Calculated properties

We ran hybrid DFT (HSE06) on PbSiO₄ [I4̄] and found that its computed E_g^dir is 3.99 eV.
We ran r²SCAN+U on LaAl3(BO3)4 [R32] and found that its computed E_g^dir is 5.49 eV.
When Li2ZnSnSe4 [Pc] is calculated with hybrid DFT (HSE06), the computed E_g^dir is 2.58 eV. In the lab, Li2ZnSnSe4 (Pc) shows a band gap of 1.87 eV (monoclinic).
When Ba2Si5N8 [Pmn21] is calculated with hybrid DFT (HSE06), the computed E_g^dir is 4.13 eV and the computed band gap in the presence of spin-orbit coupling is 4.13 eV. As measured, it has an optical gap of 3.98 eV (approximate) and an optical gap of 4.0 eV (reflection spectrum).
We ran hybrid DFT (HSE06) on KNaS [Pnma] and found that its computed E_g^dir is 3.70 eV.
When HfGeO₄ (hafnium germanate) [I4₁/amd] is calculated with hybrid DFT (HSE06), the computed E_g^dir is 6.29 eV, the computed band gap in the presence of spin-orbit coupling is 6.29 eV, the theoretical density is 7.51 g cm⁻³ and the E_hull (compound itself excluded from the hull) is 10 meV atom⁻¹.
We ran hybrid DFT (HSE06) on gamma-orthorhombic elemental boron and found that its computed E_g^dir is 2.38 eV, its theoretical density is 2.60 g cm⁻³ and its E_hull (compound itself excluded from the hull) is 31 meV atom⁻¹. As measured, it has a band gap of 2.1 eV (near-infrared and optical absorption edge) and a density of 2.52 g/cm³ (γ (orthorhombic)).
When ordered Zr₀.₇₅Ti₀.₂₅O₂ [P1] is calculated with r²SCANh, the computed E_g^dir is 4.65 eV, the computed band gap in the presence of spin-orbit coupling is 4.65 eV, the theoretical density is 5.47 g cm⁻³ and the E_hull (compound itself excluded from the hull) is 23 meV atom⁻¹.
When Ca₂ZnO₃ [P3̄m1] is calculated with hybrid DFT (HSE06), the computed E_g^dir is 4.92 eV.
We ran hybrid DFT (HSE06) on Bi(N₃)₃ (bismuth(III) azide) [P1̄] and found that its computed E_g^dir is 3.24 eV.
We ran hybrid DFT (HSE06) on AlNbO₄ (aluminum orthoniobate) [P2/c] and found that its computed E_g^dir is 5.01 eV, its theoretical density is 5.11 g cm⁻³ and its E_hull (compound itself excluded from the hull) is 38 meV atom⁻¹.
We ran hybrid DFT (HSE06) on Al₂GeO₅ [I4₁/amd] and found that its computed E_g^dir is 5.78 eV.
We ran hybrid DFT (HSE06) on AgHg2AlS4 [I-42m] and found that its computed E_g^dir is 1.61 eV.
When KLiP₂O₆ [C2/c] is calculated with hybrid DFT (HSE06), the computed E_g^dir is 7.31 eV.
When NaP₄N₇ [C2/c] is calculated with hybrid DFT (HSE06), the computed E_g^dir is 5.85 eV, the theoretical density is 3.08 g cm⁻³ and the E_hull (compound itself excluded from the hull) is -20 meV atom⁻¹.
We ran hybrid DFT (HSE06) on NdSCl [P2₁/c] (remark: 4f levels left out) and found that its computed E_g^dir is 3.72 eV and its computed band gap in the presence of spin-orbit coupling is 3.62 eV.